Ag2GeSe2S (space group Cmc21) by r²SCAN+rVV10 -> mass density 5.54 g cm⁻³, decomposition energy (negative if stable) 31 meV/atom, cohesive energy 3.37 eV per atom
NiIrSb2 (space group Pnnm), (010) surface, no spin by r²SCAN+rVV10 -> surface energy 1.22 J m⁻²
BaNb2MoO6 (space group Cmcm), start: HSE06 by G0W0@HSE06 (with r²SCAN's spin-orbit coupling added) -> smallest direct quasiparticle gap from G0W0 on top of HSE06, including SOC 2.19 eV, minimum direct gap minus fundamental gap (G0W0 on HSE06, with spin-orbit coupling) 0.00 eV
BeGe2N4Zn (space group I-4, No. 82) by r²SCAN+rVV10 -> calculated band gap E_g 2.91 eV
Al6Au5O12 (space group P-62m, No. 189), (10-10) surface by r²SCAN -> work function 5.40 eV
AlFeGaSe4 (space group P222, No. 16) by r²SCAN -> bulk modulus K 47 GPa
CoCu12 (space group Im-3) by GGA-PBEsol -> cell volume per atom 11.6 Å³/atom
BeO6V2 (space group P-1, No. 2) by r²SCAN+U -> mass density 2.56 g cm⁻³, decomposition energy (negative if stable) 26 meV/atom
As3Ti4 (space group I-43d, No. 220), (110) surface by r²SCAN -> work function 3.25 eV
GdHO (space group Pnma, No. 62) by r²SCAN -> bulk modulus K 118 GPa
O17Ti9 (space group Cmcm, No. 63) by r²SCAN -> cell volume per atom 11.4 Å³/atom; vs expt.: O17Ti9 (P-1): volume 10.45 Å³/atom (diffraction)
M'-DyO4Ta by r²SCAN (remark: 4f moments left out) -> magnetic moment 0.00 Bohr magnetons per atom
B2NbO6Rb (space group Pna2_1, No. 33) by r²SCAN -> bulk modulus K 35 GPa
SSiTe (space group I2_12_12_1, No. 24), (100) surface by r²SCAN+rVV10 -> surface energy 0.47 J m⁻²
Sr4Zn2TaSbO10F2 (space group Cm), (10-1) surface by r²SCAN -> surface energy 1.01 J m⁻²
BeCa2P4Zn3 (space group C2/m, No. 12), (001) surface by the study of adsorption in HSE06+D4 (starting from r²SCAN's structures) -> CO adsorption energy (HSE06+D4) -0.76 eV
Y2C (space group R-3m) by GGA-PBEsol -> cell volume per atom 22.3 Å³/atom; vs expt.: volume 22.71 Å³/atom (diffraction)
Pt5Si9 (space group P6_3/mmc, No. 194) by r²SCAN -> heat of formation -0.47 eV per atom
BiInO6Sn4Zn6 (space group Cm, No. 8) by r²SCAN+rVV10 -> mass density 6.85 g cm⁻³, decomposition energy (negative if stable) 126 meV/atom, cohesive energy 3.56 eV per atom, DOS at E_F 0.19 per eV per atom
HfSnO4 (space group P2/c), interstitial H by the study of a defect in DD-RSH-CAM (with r²SCAN+rVV10's lattice and size correction) -> interstitial H donor level below the CBM (DD-RSH-CAM) 0.58 eV, defect acceptor ionization energy E_A − E_V from DD-RSH-CAM 6.06 eV, deepest defect level from the nearest band edge (DD-RSH-CAM) 0.58 eV, H⁺ interstitial formation energy for E_F at the top of the valence band (DD-RSH-CAM, chemical potential set by H2 gas) -3.51 eV
La2O12Te3 (space group C2/c, No. 15) by r²SCAN -> mass density 6.06 g cm⁻³, cohesive energy 4.74 eV per atom
SrSc7As4S4 (space group Pmmm) by r²SCAN -> mass density 4.26 g cm⁻³, decomposition energy (negative if stable) 36 meV/atom, cohesive energy 5.21 eV per atom, DOS at E_F 0.29 per eV per atom
As2Cu3K3S6 (space group R32, No. 155), (10-11) surface by r²SCAN -> surface energy 0.06 J m⁻²
KNaIr4Zn2Ge4 (space group Pmma) by r²SCAN+rVV10 -> heat of formation -0.30 eV per atom
Ba2TiO4 (space group Fmm2) by r²SCAN -> calculated band gap E_g 2.53 eV
VZn4Zr (space group F-43m, No. 216), double counting: fixed, kelvin: 600 by r²SCAN+DMFT at 600 K with a fixed double counting, paramagnetic -> largest dynamically screened local magnetic moment along a single axis in the paramagnetic phase (DMFT) 1.94 μB, largest instantaneous local magnetic moment along one axis from DMFT 2.61 μB
AlNiPt2 (space group P4/mmm, No. 123), (212) surface by r²SCAN+rVV10 -> work function 4.86 eV
AuNTaTi (space group R-3m, No. 166), (0001) surface by r²SCAN (remark: on (0001), next to Au) -> dissociation barrier of adsorbed H2O (r2SCAN) 1.60 eV, r2SCAN H2O(g) dissociative chemisorption barrier 1.31 eV, r2SCAN dissociative adsorption energy of H2O (adjacent fragments) 0.86 eV, energy of the H2O dissociation transition state with the r2SCAN functional 1.31 eV
Mo8NaSb (space group P4/nmm, No. 129) by r²SCAN+rVV10 -> mass density 8.64 g cm⁻³, decomposition energy (negative if stable) 80 meV/atom, cohesive energy 5.20 eV per atom, DOS at E_F 0.40 per eV per atom
AlF3 (space group P2_1/m, No. 11) by r²SCAN (remark: with most of the surface rearranged) -> area-weighted mean surface energy from the Wulff construction 0.79 J m⁻², dominant facet family's share of the equilibrium crystal shape (ECS) area 40 %, flatness of the minimum-surface-energy crystal shape 1.24, elongation of the Wulff shape 1.28, Wulff crystal sphericity 0.86, nanoparticle formation energy (size 5 nm) -3.760 eV per atom
AcRhSi3 (space group I4mm, No. 107), (110) surface by r²SCAN -> surface energy 1.16 J m⁻²
Li3In2AlTe6 (space group I-42d) by r²SCAN+rVV10 -> bulk modulus K 29 GPa